DFT results

* V4CoNi3Si4 (vanadium cobalt nickel silicide) (space group No. 25), 2 GPa: PBEsol volume 13 Å^3/atom
* SrZrN2 (strontium zirconium nitride) (space group No. 122): PBEsol volume 17 Å^3/atom
* AgCu4NiIn2 intermetallic (space group No. 6): PET-OMat-S (machine-learned potential) volume 15 Å^3/atom
* Sc2IrAgAl4 intermetallic (space group No. 38): r2SCAN volume 18 Å^3/atom
* AuZn5Ga4 (space group R-3m): r2SCAN volume 16 Å^3/atom
* NbPt2Ni (space group I4/mmm): r2SCAN volume 15 Å^3/atom
* Ag (space group Im-3m), at 7.5 GPa: SCC-DFTB (tight binding) volume 18 Å^3/atom; vs measured: Ag (Fm-3m) at ambient pressure: volume 17.06 Å³/atom (diffraction)
* Ti3Sn intermetallic (space group No. 221): MS2 volume 18 Å^3/atom
* Sc2S3 (scandium sulfide) (space group No. 70), +0.8% axial strain in the [001] direction: HSE06 volume 21 Å^3/atom
* CaCu5-type YCo5, +1% axial strain in the [11-20] direction: PBEsol volume 13 Å^3/atom; vs measured: unstrained YCo5 (P6/mmm): volume 13.88 Å³/atom (diffraction)
* Pd2C (palladium carbide) (space group No. 140): PBEsol volume 12 Å^3/atom
* LiNaAl2Se4 (lithium sodium aluminum selenide) (space group No. 42): r2SCAN volume 25 Å^3/atom